Computed values

formula & space group & case & functional & volume [Å³ per atom] & experiment \\
\hline
PbHgAuP₂ & Cm, No. 8 & - & DFT-PBEsol & 22.0 & - \\
AgAlOSe & Pmm2 & - & PBE+D3(BJ) & 23.8 & - \\
LaYFe2O6 & P4/mmm & - & PET-OMat-S (machine-learned potential) & 12.0 & - \\
Co2Pt5IrSi8 & Cm & - & DFT-PBEsol & 13.9 & - \\
HfZrTi2Si8 & Amm2 & -1% biaxial strain in the (001) plane & DFT-r2SCAN & 15.1 & - \\
Sr2HfSnO6 & Fm-3m & - & SevenNet-0 (machine-learned potential) & 14.0 & - \\
Co₂SrP₂ & I4/mmm, No. 139 & - & vdW-DF-C09 & 15.9 & volume 16.71 Å³/atom (diffraction) \\
WSiC₂ & P3m1, No. 156 & +1% uniaxial strain parallel to [11-20] & DFT-PBEsol & 11.5 & - \\
Os₄CaSb₁₂ skutterudite & - & - & r2SCAN+D3(BJ) & 23.8 & - \\
Cd₃Mg₃S₅Se & P3m1, No. 156 & - & PET-OMAD-S (machine-learned potential) & 19.0 & - \\
Y₆AlC₂Pb & P4/mmm, No. 123 & -1% equibiaxial strain in (001) & WC & 22.3 & - \\
ZnMgSe₂ & Pmc2₁, No. 26 & - & PBE+D3(BJ) & 24.2 & - \\
K3NaLi4S4 & P-43m & - & DFT (LDA) & 22.9 & - \\
1T-SnSe2 & P-3m1 & +1% uniaxial strain along [1-100] & PBE+D3(BJ) & 25.6 & unstrained SnSe2 (P-3m1): volume 25.74 Å³/atom (diffraction) \\
AlGa₂Sb₃ & Imm2, No. 44 & - & DFT-PBE & 30.1 & - \\
Ca2TiNbO6 & P4/mmm & - & DFT-PBE & 12.4 & - \\